Simulation summary

DFT (PBE) run on InGaNAs (P3m1) finished: average volume per atom = 19.7 A^3/atom
DFT (r2SCAN) run on Cd2STe (P3m1) finished: average volume per atom = 30.2 A^3/atom
PET-MAD-S 1.6+D3(BJ) (machine-learned potential) run on BaMoS4 (I41/a), -3% uniaxial strain along [001] finished: average volume per atom = 27.5 A^3/atom
optB88-vdW run on SbNbH8 (Cmmm) finished: average volume per atom = 10.3 A^3/atom
PET-OMat-S (machine-learned potential) run on PtPdGeSi (P21/m), +0.5% biaxial strain in the (001) plane finished: average volume per atom = 16.1 A^3/atom
PET-OMat-S (machine-learned potential) run on tetragonal WO3 (P4/ncc) (remark: doubtful) finished: average volume per atom = 14.3 A^3/atom; vs experiment: volume 13.74 Å³/atom (diffraction)
DFT (PBEsol) run on cubic BaZrO3, -2.25% biaxial strain in the (001) plane finished: average volume per atom = 14.4 A^3/atom; vs experiment: unstrained BaZrO3 (Pm-3m): volume 14.73 Å³/atom (diffraction)
PET-OMat-S (machine-learned potential) run on In2AlSb3 (C222) finished: average volume per atom = 34.3 A^3/atom
DFT (PBE) run on TaVSe5 (Pm) finished: average volume per atom = 34.6 A^3/atom
DFT-LDA run on ordered Sc0.25Al0.75N (P-43m) finished: average volume per atom = 11.0 A^3/atom
DFT (PBEsol) run on SnZrS2 (R-3m), at 0.5 GPa finished: average volume per atom = 21.3 A^3/atom
MACE-MPA-0+D3(BJ) (machine-learned potential) run on TiPBr (P3m1), -1.5% biaxial strain in the (0001) plane finished: average volume per atom = 22.2 A^3/atom
DFT (PBEsol) run on NbAl2 (I4/mmm), at 9 GPa finished: average volume per atom = 15.2 A^3/atom
DFT (r2SCAN) run on ordered Ge0.375Si0.625 (Pmm2) finished: average volume per atom = 21.1 A^3/atom
DFT (PBE) run on ordered GaAs0.25Sb0.75 (Fmm2), Amm2 order with 50% unlike pairs finished: average volume per atom = 28.4 A^3/atom
DFT (PBEsol) run on CaInAs (P3m1) finished: average volume per atom = 26.7 A^3/atom
PET-OMat-S (machine-learned potential) run on ordered Hf0.75Zr0.25O2 (P-4m2), -0.8% biaxial strain in the (110) plane finished: average volume per atom = 11.2 A^3/atom
DFT-LDA run on ScAlO3 (R3c), -1.6% biaxial strain in the (0001) plane finished: average volume per atom = 9.3 A^3/atom; vs experiment: unstrained ScAlO3 (Pnma): volume 9.30 Å³/atom (293 K, diffraction)
MACE-MPA-0 (machine-learned potential) run on CaFe2ZrO6 (R32) finished: average volume per atom = 11.4 A^3/atom
DFT (PBE) run on orthorhombic BaH2 finished: average volume per atom = 18.5 A^3/atom; vs experiment: volume 18.54 Å³/atom (diffraction)
SevenNet-0+D3(BJ) (machine-learned potential) run on ScB5N6 (Amm2) finished: average volume per atom = 9.4 A^3/atom
MACE-MPA-0 (machine-learned potential) run on CuPt-ordered GaAs0.5Sb0.5, -3% uniaxial strain along [0001] finished: average volume per atom = 26.3 A^3/atom
DFT (r2SCAN) run on B1 InN finished: average volume per atom = 12.6 A^3/atom; vs experiment: InN (P63mc): volume 15.39 Å³/atom (diffraction)
DFT-LDA run on PbSnO3 (P4mm) finished: average volume per atom = 13.3 A^3/atom; vs experiment: PbSnO3 (Fd-3m): volume 15.39 Å³/atom (diffraction)